Calculated properties

potassium bismuth selenide (KBiSe₂) (R3m), pressure: 4.5 GPa; DFT-PBEsol; volume 27 A^3/atom; vs measured: KBiSe2 (R-3m) at ambient pressure: volume = 30.22 Å³/atom (298 K, diffraction)
SbGa₃N₂As₂ (P3m1); LAK (remark: doubtful: this method may have relaxed the cell to another structure than the given one); volume 19 A^3/atom
intermetallic HfPt₂Au (I4/mmm); PET-MAD-S 1.6 (machine-learned potential); volume 17 A^3/atom
PbSc2HfO6 (R3); vdW-DF3-opt2; volume 13 A^3/atom
NbZrCN (R3m); PET-OMat-S (machine-learned potential); volume 12 A^3/atom
Ga₂Al₂P₃Sb (C2); DFT-HSE06; volume 22 A^3/atom
magnesium indium nitride (Mg₂InN) (R3̄m); PET-OMat-S (machine-learned potential); volume 17 A^3/atom
B2 NiMn; mBEEF; volume 12 A^3/atom; vs measured: volume = 13.23 Å³/atom (diffraction)
beryllium calcium oxide (BeCa₂O₃) (Imm2); DFT-r2SCAN; volume 12 A^3/atom
YScN2 (Pmmn), +1.5% biaxial strain in the (001) plane; DFT-PBEsol; volume 13 A^3/atom
intermetallic Mn₂CoSn (F4̄3m), biaxially strained by +1% in the (111) plane; DFT-HSE06; volume 15 A^3/atom
gold strontium tin chloride (Au₂SrSnCl₆) (R3̄); DFT-PBEsol; volume 28 A^3/atom